{"compound": "Dy2S3", "space_group": "Pnma", "system": "on the r2SCAN structure", "method": "DD-RSH-CAM", "remark": "4f levels left out", "calculated VBM–CBM gap [eV]": 1.66, "experiment": "band gap 1.77 eV (orthorhombic)"}
{"compound": "brucite Mg(OH)2", "space_group": "P-3m1", "method": "DFT (r2SCAN)", "elastic constant C33 [GPa]": 63.8, "elastic constant C44 [GPa]": 27.6, "elastic constant C66 [GPa]": 61.4, "experiment": "C33 46.3 GPa (brucite, trigonal, single crystal, 300 K, Brillouin scattering), C44 21.7 GPa (brucite, trigonal, single crystal, 300 K, Brillouin scattering)"}
{"compound": "zinc blende ZnSe", "space_group": "No. 216", "method": "RPBE", "highest Γ-point phonon frequency including LO-TO splitting [cm^-1]": 228, "zone-centre longitudinal optic mode frequency [cm^-1]": 228, "experiment": "zone-centre LO phonon 252 cm⁻¹"}
{"compound": "TaPt3", "space_group": "No. 11", "method": "MS2", "formation energy [eV/atom]": -0.74}
{"compound": "NaYbS2", "space_group": "No. 166", "method": "revPBE+D3", "formation energy [eV/atom]": -1.71}
{"compound": "EuZnGeS4", "space_group": "No. 70", "method": "HSEsol", "net spin moment [μ_B/atom]": 0.50}
{"compound": "CuSe3Br", "space_group": "No. 53", "method": "r²SCAN+rVV10", "modulus of elasticity in shear (isotropic) [GPa]": 13.6, "polycrystalline Young's modulus E [GPa]": 34.6, "isotropic Poisson ratio ν": 0.270, "elastic constant C11 [GPa]": 80.5, "elastic constant C12 [GPa]": 13.6, "elastic constant C13 [GPa]": 24.8}
{"compound": "tellurobismuthite (bismuth(III) telluride)", "method": "DFT (PBE)", "high-frequency dielectric constant": 24.2, "experiment": "electronic permittivity 50 (along c)"}
{"compound": "GdScS3", "space_group": "No. 62", "method": "DFT (r2SCAN)", "formation energy [eV/atom]": -2.29}
{"compound": "TlAgSe2", "space_group": "No. 162", "method": "rVV10", "cell volume per atom [Å^3/atom]": 29.8, "experiment": "volume 28.01 Å³/atom (diffraction)"}
{"compound": "BaFe12O19", "space_group": "P63/mmc", "method": "DFT-LDA", "unit-cell edge length a [Å]": 5.490, "c-axis length [Å]": 21.926, "experiment": "a = 5.88, c = 23 Å (M-type hexaferrite)"}
{"compound": "K2CuGa3Se6", "space_group": "C2/c", "method": "r²SCAN-L", "cell volume per atom [Å^3/atom]": 26.4, "experiment": "volume 26.18 Å³/atom (293 K, diffraction)"}